DFT results

crystal	space group	case	method	remark	highest zone-center phonon [cm⁻¹]	experiment
TiMo2AlN4	P3m1	-	PET-OMAD-S (machine-learned potential)	without LO-TO splitting	791	-
Ag2SiTe3	P2_1/c	-	SevenNet-0 (machine-learned potential)	without LO-TO splitting	330	-
TiMo7	P4/mmm	-	hybrid DFT (HSE06)	without LO-TO splitting	312	-
GaClBrI	P2_1/m	-	PET-MAD-S 1.6+D3(BJ) (machine-learned potential)	without LO-TO splitting	409	-
ZnAlAsS	R3m	-	DFT-PBEsol	without LO-TO splitting	407	-
Cu2MnSiS3Te	Cm	-	DFT (r2SCAN)	not the ground state; without LO-TO splitting	478	-
LiAs3O8	C2/m	-	SevenNet-0 (machine-learned potential)	without LO-TO splitting	950	-
Sc4InGeC2	P-6m2	-	DFT-PBEsol	without LO-TO splitting	552	-
Co4Al3GaGe4	I4mm	-	PET-OMat-S (machine-learned potential)	without LO-TO splitting	347	-
YNiHgSn2	I-4m2	-	DFT (r2SCAN)	without LO-TO splitting	207	-
LiLaTe2	R-3m	-	DFT (r2SCAN)	without LO-TO splitting	196	-
Nb3Rh	Pm-3n	+1.5% biaxial strain in the (001) plane, other dimensions held	DFT (r2SCAN)	without LO-TO splitting	296	-
MgZn4S3Te2	I-4m2	-	DFT (r2SCAN)	without LO-TO splitting	340	-
ScZr2AgCu2Al3	Amm2	-	DFT-PBEsol	without LO-TO splitting	330	-
CaCrMnP2	I-4m2	-	hybrid DFT (HSE06)	doubtful: it relaxed to a cell whose proportions differ from the given one's by over 8%; without LO-TO splitting	332	-
NaS	P-1	-	DFT (r2SCAN)	without LO-TO splitting	464	NaS (P63/mmc): highest zone-centre phonon 450 cm⁻¹ (powder, Raman)
H5NI2	Imm2	-	PET-MAD-S 1.6+D3(BJ) (machine-learned potential)	without LO-TO splitting	3159	-
H	Pa-3	at 3 GPa	PBEsol+D3	without LO-TO splitting	4061	H2 (P63/mmc) at ambient pressure: highest zone-centre phonon 4150 cm⁻¹ (coherent Raman spectroscopy of the Q1(0) vibron)
LiK2BiI6	R3	-	WC	without LO-TO splitting	218	-
MoZr3Nb2N6	P-6m2	-	PET-MAD-S 1.6 (machine-learned potential)	without LO-TO splitting	665	-
In3GaAs4	Pmm2	-	DFT-PBEsol	without LO-TO splitting	241	-
Au2SiTe3	Cmc2_1	-	r²SCAN+D3(BJ)	without LO-TO splitting	373	-
InGa3P2As2	P3m1	at 1 GPa	DFT (LDA)	without LO-TO splitting	376	-
Cd7Sn	Fm-3m	on the lattice of Ag7Sn	DFT (r2SCAN)	without LO-TO splitting	204	-
Sb4Se3	Pnma	-	r²SCAN+D3(BJ)	without LO-TO splitting	222	-
CoNi5	P-62m	on the lattice of CoPd5	DFT-PBEsol	without LO-TO splitting	113	-
MnPd2	C2/m	-	DFT (r2SCAN)	not the ground state; without LO-TO splitting	216	-
Ca3AlO	Pm-3m	+1% uniaxial strain along [110]	SOGGA	doubtful: the k-mesh, or the interpolation on it, may be too coarse; without LO-TO splitting	291	-
TaMoGa	I4mm	-	PET-OMat-S (machine-learned potential)	without LO-TO splitting	220	-
Ga3AlPSb3	Amm2	on the lattice of Ga3AlPAs3	PET-OMat-S (machine-learned potential)	without LO-TO splitting	426	-
Sr3Ca3SnS8	R-3m	-	DFT-PBEsol	without LO-TO splitting	268	-
Pb3Sn2SeTe4	I4mm	-1.2% uniaxial strain along [100]	PET-OMAD-S (machine-learned potential)	without LO-TO splitting	113	-